Task: estimate the optB88-vdW result for a nanosheet of rhombohedral germanium(II) selenide (2 monolayers) (remark: doubtful).
Answer: electron affinity (EA) 4.53 eV
When GeSe (Pnma) is measured, the electron affinity is 4.27 eV (ionisation energy less the band gap).

Task: estimate the DFT (PBEsol) result for the (10-11) Au4Ag surface (R-3m) (7.4 Å thick film).
Answer: WF 5.07 eV

Q: What does DFT (PBE) give for neutral hydrogen in an interstitial position in zinc-blende indium monophosphide (32-atom supercell, In-rich conditions)?
A: The defect formation energy is 1.67 eV.

Task: estimate the DFT (PBE) result for neutral hydrogen in an interstitial position in Ba2ScTaO6 (P4/mmm) (30-atom host supercell).
Answer: maximum host-atom displacement 0.090 Å

Task: estimate the vdW-DF-cx result for CaZnCu4 (Cmmm) (remark: doubtful).
Answer: ΔH_mix relative to CaZn5 (P6/mmm) and CaCu5 (P6/mmm) -20.33 meV/atom

Q: What does PET-OMat-S (machine-learned potential) give for SnGe3 (P3m1)?
A: The max. Γ phonon freq. (computed cell) is 250.3 1/cm.

Task: estimate the DFT-LDA result for Ba2HfZrSO5 (Imma).
Answer: average electron effective mass 0.50 m₀

Q: What does r2SCAN meta-GGA give for a (001)-oriented film of wolfram (t ≈ 14 Å, outermost W atoms replaced with Ta)?
A: The N(E) within ~0.2 eV of EF is 0.814 states/eV per atom.

Q: What does DFT-LDA give for the (001) rock-salt silver monochloride surface (16.8 Å thick film)?
A: The ionization potential (IP) is 5.92 eV.
Experimentally, AgCl (Fm-3m) has an ionisation energy of 6 eV (photoemission threshold).

Q: What does r2SCAN meta-GGA give for a substitutional iodine impurity at the selenium site in manganese monoselenide (C2/m) (+2% (11-20) epitaxial strain, dopant fraction 1/18) (remark: doubtful)?
A: The total spin moment ms of the cell is 0.000 μB and the largest single-site spin moment (m_max) is 4.300 μB.

Q: What does r2SCAN+rVV10 give for SiH (P-3m1)?
A: The heat of formation is 0.05 eV per atom.

Task: estimate the PET-OMAD-S (machine-learned potential) result for a neutral cadmium-site vacancy (next to 1 S and 3 Se) in Cd2Zn2S3Se (P3m1) (32-atom simulation cell, with respect to the elemental phases).
Answer: defect formation energy 2.63 eV

Q: What does BLYP give for neutral yttrium on the aluminum site in yttrium dialuminide (Fd-3m) (24-atom host supercell)?
A: The N(E) within ~0.4 eV of EF is 0.571 states/eV per atom.

Task: estimate the r2SCAN meta-GGA result for the (110) surface of galena (PbS) (Fm-3m) (4.3 Å film).
Answer: electron affinity (EA) 2.95 eV
Measurements on PbS (Fm-3m) find an electron affinity of 4.6 eV (300 K).

Task: estimate the DFT-LDA result for ZnSnAs2 (P3m1) (remark: doubtful).
Answer: polycrystalline shear modulus in the Voigt-Reuss-Hill approximation 27.35 GPa, isotropic Young's modulus in the Voigt–Reuss–Hill (VRH) scheme 71.67 GPa, elastic modulus C11 109.7 GPa, elastic modulus C12 56.60 GPa, elastic modulus C13 27.11 GPa and elastic modulus C33 125.3 GPa
Experiment gives ZnSnAs2 (I-42d) a Young's modulus of 98 GPa.

Q: What does DFT (PBEsol) give for the (11-20) titanium monosulphide surface (P-6m2) (11.3 Å thick film)?
A: The N(E) within ~0.2 eV of EF is 0.828 states/eV per atom.